Computed values

| crystal | symmetry | case | experimental value | theory | remark | result |
|---|---|---|---|---|---|---|
| orthorhombic BaNiO2 | Fdd2 | - | - | r²SCAN+U | - | E_f -1.89 eV/atom |
| orthorhombic Cu3Ge | - | - | - | r²SCAN | - | average volume per atom 12.4 Å³/atom |
| orthorhombic Y2Ir3Si5 | Ibam | - | - | r²SCAN | - | D_calc 9.00 g cm⁻³; energy of cohesion 6.34 eV/atom; N(EF) 0.331 per eV per atom |
| rhombohedral Rb4SnCl6 | R-3c | - | - | DD-RSH-CAM with spin-orbit coupling | - | calculated Eg 6.02 eV |
| monoclinic Rb5Sc3Mo2S10 | C2/m | - | - | HSE06 | - | calculated Eg 2.36 eV |
| rhombohedral Ba4LaSbTe4 | R3m | start: r²SCAN | - | GW (G0W0@r²SCAN) | - | calculated Eg 1.62 eV |
| cubic Pd5Cu3 | Im-3m | - | - | r²SCAN | - | average volume per atom 13.8 Å³/atom |
| orthorhombic Nb4MnB5 | Cmcm | - | - | r²SCAN | - | E_f -0.74 eV/atom |
| Ni3ZnB | Pm-3m | - | - | r²SCAN | - | D_calc 7.81 g cm⁻³; energy above the convex hull of competing phases 142 meV atom⁻¹; energy of cohesion 4.46 eV/atom; N(EF) 0.80 per eV per atom |
| monoclinic SnRu2O2Cl4 | C2/m | - | - | HSE06 | - | calculated Eg 0.99 eV |
| CO2 | R-3c | - | - | r²SCAN | - | net magnetization 0.00 μB per atom |
| monoclinic Co3Fe6Ge3O16 | Cm | - | - | r²SCAN+U | - | E_f -1.63 eV/atom |
| monoclinic NaSrBiO3 | Cc | - | - | r²SCAN+rVV10 | - | net magnetization 0.00 μB per atom |
| monoclinic Tl3FeF6 | P2_1/c | - | - | r²SCAN+U | - | D_calc 7.08 g cm⁻³; energy above the convex hull of competing phases -20 meV atom⁻¹ |
| monoclinic Cu2SnS3 | Cc | - | formation enthalpy -264 kJ/mol (from its formation enthalpy from sulphides) | r²SCAN+rVV10 | - | E_f -0.43 eV/atom |
| trigonal PtAuAl3 | P3m1 | wavelength: 633, thickness: 10 | - | r²SCAN+rVV10, for the best-conducting or the mean polarisation | - | ħω_p of the lowest plasmon (most conductive polarisation or polarisation average) 17.51 eV |
| hexagonal Ti3SbH | P6_3/mmc | - | - | r²SCAN | - | calculated Eg 0.00 eV |
| tetragonal Ca3Mg2B14 | I4/mmm | no spin | - | r²SCAN | - | D_calc 2.41 g cm⁻³; energy of cohesion 5.40 eV/atom; N(EF) 0.12 per eV per atom |
| tetragonal BeP2 | I4_1/amd | - | BeP2 (phase not stated): density 2.49 g/cm³ | PBE | - | D_calc 2.49 g cm⁻³; energy of cohesion 3.86 eV/atom; N(EF) 0.02 per eV per atom |
| Li2CrCl4 | Fdd2 | - | - | r²SCAN+U | - | E_f -1.72 eV/atom |
| hexagonal ScZrB4 | P6/mmm | - | - | the RPA on formation and cohesion (on PBEsol's orbitals) | from hcp Zr | RPA formation energy -0.98 eV/atom |
| rhombohedral CdPoO3 | R-3 | - | - | r²SCAN+rVV10 | - | bulk modulus B0 88 GPa |
| hexagonal Ce2In | P6_3/mmc | - | - | r²SCAN | - | D_calc 7.21 g cm⁻³; energy above the convex hull of competing phases 0 meV atom⁻¹; energy of cohesion 3.86 eV/atom; N(EF) 0.96 per eV per atom |
| monoclinic K2BiScTe4 | P2/m | - | - | HSE06 with spin-orbit coupling | - | difference between the direct and fundamental band gaps (HSE06+SOC) 0.00 eV; spin–orbit lowering of the HSE06 gap Eg 0.75 eV |